Formula  Space group  System  Functional  Formation enthalpy [eV atom⁻¹]  measured
GeNb4Te8  Imm2  -  DFT (r2SCAN)  -0.46  -
tetragonal SrScO  P4/nmm  -  DFT (r2SCAN)  -2.08  -
monoclinic Sr₂ZnSiS₅  P2₁/c  -  DFT (r2SCAN)  -1.61  -
monoclinic SrCaThTe₄  P2/m  -  r2SCAN+rVV10  -1.70  -
monoclinic V₃As₂Se₃  P2₁/m  -  HSE06+D3  -0.88  -
Ni12Ga7GeAs4  P-6m2  -  DFT (r2SCAN)  -0.32  -
orthorhombic SnMoO₅  Pbcn  -  r2SCAN+rVV10  -1.98  -
orthorhombic RbZnAlF₆  Imma  -  DFT (r2SCAN)  -3.33  -
rhombohedral BaIn₂RuO₆  R3  -  DFT (r2SCAN)  -1.88  -
triclinic MoSbS₄  P1  -  r2SCAN+rVV10  -0.57  -
tetragonal Ti₃MoAl₂  P4/mmm  -  DFT (r2SCAN)  -0.37  -
Cu2AuGe  Pmmn  -  DFT (r2SCAN)  0.05  -
monoclinic Ti₆MnGe  P2₁/m  -  DFT (r2SCAN)  -0.23  -
PtCu2P2  Pc  -  r2SCAN+rVV10  -0.40  -
tetragonal ScTiCN  P4/mmm  -  DFT (r2SCAN)  -1.48  -
monoclinic CuHfTaTe₅  P2₁/m  -  r2SCAN+rVV10  -0.55  -
orthorhombic NbCrP₃  Pmc2₁  -  r2SCAN+rVV10  -0.58  -
hexagonal Sc₂Nb₃VN₆  P6₃/mcm  -  DFT (PBEsol)  -1.61  -
Pb2InGaTe5  Cm  -  r2SCAN+rVV10  -0.40  -
LaCoO3  C2/c  -  r2SCAN+U  -2.54  LaCoO3 (R-3c): formation enthalpy -1232 kJ/mol, or -2.554 eV/atom (powder, 298.15 K, acid solution calorimetry)
monoclinic SrTi₃O₄  P2₁/m  -  r2SCAN+U  -2.75  -
CaSc2Si2  P4/mbm  -  DFT (r2SCAN)  -0.56  -
RuPd3P5  C2/c  no spin  r2SCAN+rVV10  -0.41  -
monoclinic Sr₂MgAlN₃  Pc  -  DFT (r2SCAN)  -0.66  -